{"formula": "SnSi2O6", "sg": "C222", "xc": "GGA-PBE", "remark": "doubtful", "hole effective mass (harmonic mean over directions) [m0]": 1.990}
{"formula": "MgSnO2", "sg": "Ama2, no. 40", "xc": "GGA-PBE", "enthalpy of formation [eV atom⁻¹]": -1.8}
{"formula": "RbCa4AsO3", "sg": "P-6m2", "xc": "HSE06@PBE", "calculated min. direct gap [eV]": 2.405}
{"formula": "CdZnS2", "sg": "P3m1", "case": "+2.4% biaxial strain in the (10-10) plane, other dimensions held", "xc": "r²SCAN", "conduction-band effective mass [m0]": 0.17}
{"formula": "Sr2PbZrO6", "sg": "Fm-3m, no. 225", "case": "at a pressure of 7.5 GPa", "xc": "SCAN", "calculated min. direct gap [eV]": 3.480}
{"formula": "PbZnSeTe", "sg": "P3m1, no. 156", "xc": "LDA", "remark": "doubtful: the gap is so narrow that the bands may be inverted", "hole effective mass (harmonic mean over directions) [m0]": 0.334}
{"formula": "LaAg", "sg": "Pm-3m, no. 221", "xc": "LDA", "remark": "without LO-TO splitting", "top zone-centre optical mode [cm^-1]": 108}
{"formula": "ZnSiN2", "sg": "P21/c, no. 14", "xc": "GGA-PBE", "calculated min. direct gap [eV]": 3.152}
{"formula": "Ca2CdZnO4", "sg": "P4/mmm, no. 123", "xc": "PBE+D3(BJ)", "remark": "doubtful: the gap is so narrow that the bands may be crossed or inverted", "calculated min. direct gap [eV]": 0.936}
{"formula": "BiSbO4", "sg": "Cmmm", "case": "-0.8% biaxial strain in the (001) plane", "xc": "LDA", "conduction-band effective mass [m0]": 0.37}
{"formula": "TiNbAlC", "sg": "P-3m1, no. 164", "case": "ordered P-3m1 structure with 17% unlike-atom pairs", "xc": "LDA", "density of states within about 0.4 eV of the Fermi energy [states/eV per atom]": 0.371}
{"formula": "PdNi3Ti2Si2", "sg": "Pmm2, no. 25", "xc": "GGA-PBEsol", "density [g/cm³]": 7.254, "mean nearest-neighbor separation [Å]": 2.503, "unit-cell edge length a [Å]": 3.910, "lattice constant b [Å]": 3.924, "lattice parameter c [Å]": 6.482, "mean distance between the Ti site and its first-shell neighbors [Å]": 2.534}
{"formula": "AlAs", "sg": "Fm-3m, no. 225", "case": "in the AlP lattice", "xc": "revPBE+D3(BJ)", "bulk modulus B_0 [GPa]": 164, "experimental value": "unstrained AlAs (F-43m): bulk modulus = 78.1 GPa"}
{"formula": "Sc3V3Tl2C2", "sg": "P-4m2, no. 115", "case": "+0.5% (110) biaxial strain", "xc": "GGA-PBE", "lattice strain perpendicular to the (110) planes [%]": -0.315}
{"formula": "Hf2SSe2Te", "sg": "P3m1, no. 156", "case": "[11-20]–[0001] shear strain: +3.38%", "xc": "GGA-PBE", "calculated E_gap [eV]": 0.0}
{"formula": "MoNbAl6", "sg": "C2/m, no. 12", "case": "at a pressure of 8 GPa", "xc": "SevenNet-l3i5 (machine-learned potential)", "volume [A^3/atom]": 15}
{"formula": "MoP", "sg": "P-6m2", "case": "at 5 GPa", "xc": "GGA-PBE", "density of states within about 0.2 eV of the Fermi energy [states/eV per atom]": 0.387, "mean Fermi speed [10⁵ m/s]": 6.233}
{"formula": "InAlO3", "sg": "Pm-3m", "xc": "GGA-PBE", "unit-cell edge length a [Å]": 3.712, "density [g/cm³]": 6.161, "mean nearest-neighbor separation [Å]": 2.010, "minimum first-shell coordination distance d_min of In [Å]": 2.625, "distance from indium to the furthest atom in its first coordination sphere [Å]": 2.625}
{"formula": "A15 V3Ge", "sg": "Pm-3n, no. 223", "case": "+0.75% uniaxial strain parallel to [001]", "xc": "GGA-PBE", "volume [A^3/atom]": 14, "experimental value": "unstrained V3Ge (Pm-3n): volume = 13.48 Å³/atom (diffraction)"}
{"formula": "L12 LaPb3", "sg": "Pm-3m", "xc": "GGA-PBE", "bulk modulus B_0 [GPa]": 47}
{"formula": "ScGaSb2", "sg": "R-3m, no. 166", "xc": "PW91", "enthalpy of formation [eV atom⁻¹]": -0.3}
{"formula": "BiTaO4", "sg": "I41/amd", "case": "-3% uniaxial strain along [001]", "xc": "PBE0@PBE", "calculated E_gap [eV]": 4.7, "experimental value": "unstrained BiTaO4 (phase not stated): band gap = 2.7 eV"}
{"formula": "La3AlC", "sg": "Pm-3m, no. 221", "case": "-1.5% (001) biaxial strain", "xc": "GGA-PBE", "remark": "doubtful: the k-mesh, or the interpolation on it, may be too coarse", "density of states within about 0.2 eV of the Fermi energy [states/eV per atom]": 0.774}
{"formula": "CaMg14Ta", "sg": "P-6m2", "xc": "PET-OMAD-S (machine-learned potential)", "stiffness matrix element C44 [GPa]": 19.27}
{"formula": "Mg3Al2N4", "sg": "C2/c", "case": "-1.5% biaxial strain in the (010) plane", "xc": "GGA-PBEsol", "volume [A^3/atom]": 11}
{"formula": "MoSe2", "case": "2D sheet, uniaxially strained in-plane by +2.4%, normal to a shortest lattice vector", "xc": "LDA", "electron affinity [eV]": 3.9}
{"formula": "Mo2SSe2Te", "sg": "P3m1", "xc": "PBE0", "calculated E_gap [eV]": 1.6}
{"formula": "Ni2GeSi", "sg": "Pmm2, no. 25", "case": "+2% [100] uniaxial strain, lateral dimensions fixed", "xc": "r²SCAN", "density of states within about 0.2 eV of the Fermi energy [states/eV per atom]": 0.292, "mean Fermi speed [10⁵ m/s]": 6.134}
{"formula": "PbZrNSb", "sg": "P3m1, no. 156", "xc": "GGA-PBE", "enthalpy of formation [eV atom⁻¹]": -0.5}
{"formula": "Ti4PtNi3Si4", "sg": "Pm, no. 6", "case": "(001)-plane biaxial strain: +2.4%, cell clamped out of plane", "xc": "GGA-PBEsol", "remark": "doubtful: the average over energy may be far from the value at the Fermi level itself, and can even change the other way", "density of states within about 0.4 eV of the Fermi energy [states/eV per atom]": 0.559}
{"formula": "CPH6F", "case": "2D sheet", "xc": "PBE+D3", "remark": "doubtful", "conduction-band effective mass [m0]": 0.95}
{"formula": "In2NAs", "sg": "R3m, no. 160", "xc": "GGA-PBE", "unit-cell edge length a [Å]": 3.927, "lattice parameter c [Å]": 20.02, "density [g/cm³]": 5.934, "mean nearest-neighbor separation [Å]": 2.322}